First-principles data

- tetragonal Rh2H (space group P-4m2): r2SCAN ρ_calc 10.81 g/cc, energy above the convex hull of competing phases 105 meV/atom, E_coh 4.31 eV per atom, total DOS at the Fermi energy 0.69 per eV per atom
- monoclinic Cr3Rb2Se4 (space group Cm): HSE06 calculated smallest direct gap 1.49 eV
- cubic Tc2NbSi (space group Fm-3m): LDA reflectance at a wavelength of 58.4 nm from time-dependent density functional theory 29.8 %, reflectance at a wavelength of 30.4 nm from time-dependent density functional theory 1.28 %, TDDFT absorption depth at 58.4 nm 7.2 nm, TDDFT absorption depth at 30.4 nm 10.8 nm
- tetragonal Hg4Cu2K (space group P4/mmm): r2SCAN+rVV10 solar absorptivity of a planar surface 26 %, plasmonic figure of merit −ε′/ε″ at 633 nm 0.57, reflectance at 633 nm 76 %
- hexagonal GaBaH5 (space group P63mc): r2SCAN atomic volume 12.4 Å³ per atom
- tetragonal CuCs2GeBr2Cl4 (space group I4/mmm), no spin: r2SCAN+rVV10 atomic volume 26.7 Å³ per atom
- cubic NaFr2AsI6 (space group Fm-3m): r2SCAN, of the electrons alone, at long wavelengths refractive index (RI) 2.146, n_max − n_min 0.000
- tetragonal BiCe2ON (space group I-4m2): r2SCAN E_form -2.18 eV per atom
- CsLiHf2S5 (space group Cm): HSE06 calculated smallest direct gap 2.91 eV, calculated band gap in the presence of spin-orbit coupling 2.61 eV
- triclinic K3Na3NO2Br5 (space group P1): r2SCAN E_form -1.62 eV per atom
- hexagonal Hg2La (space group P6/mmm): r2SCAN atomic volume 26.5 Å³ per atom; vs lab value: volume 25.83 Å³/atom (diffraction)
- hexagonal InSmO3 (space group P63cm): r2SCAN (remark: 4f levels left out) calculated band gap 2.63 eV; vs lab value: InSmO3 (Pnma): optical gap 4.12 eV (powder, diffuse reflectance)
- hexagonal Ru3LaSi2 (space group P6/mmm): r2SCAN ρ_calc 8.27 g/cc, energy above the convex hull of competing phases 94 meV/atom, E_coh 6.05 eV per atom, total DOS at the Fermi energy 0.26 per eV per atom
- CsZnGaS3 (space group Amm2): r2SCAN ρ_calc 4.03 g/cc, energy above the convex hull of competing phases 42 meV/atom, E_coh 3.44 eV per atom
- orthorhombic SnNaI3 (space group Imm2): r2SCAN+rVV10 energy above the convex hull of competing phases 26 meV/atom
- BiO (space group R-3m): r2SCAN+rVV10 E_form -0.93 eV per atom; vs lab value: BiO (phase not stated): formation enthalpy -49.5 kcal/mol (298 K)